- Ra7O4I6 in C2/m: r2SCAN+rVV10 average volume per atom 36.7 A^3/atom
- CoNbGe in F-43m: DFT (r2SCAN) crystal density 8.18 g/cm3, energy above the convex hull of competing phases -185 meV atom⁻¹, cohesive energy 5.52 eV atom⁻¹
- Ho3Au3Bi4 in I-43d: DFT (PBE) formation energy from the elements -0.64 eV atom⁻¹
- BaCdPb in P-6m2: DFT (r2SCAN) shear modulus G 20 GPa, Young's modulus (Y) 49.1 GPa
- KLaC2O6 in Pmc2_1: DFT (PBE) calculated min. direct gap 4.04 eV
- Tl2CuBeCl6 in P21/m: r2SCAN+rVV10 crystal density 4.60 g/cm3, energy above the convex hull of competing phases 20 meV atom⁻¹, cohesive energy 3.31 eV atom⁻¹
- Cs3ScCl6 in Fm-3m: r2SCAN+rVV10 average volume per atom 36.3 A^3/atom; vs lab value: volume 34.44 Å³/atom (293 K, diffraction)
- CoKCl3 in R-3c: r2SCAN+U average volume per atom 23.1 A^3/atom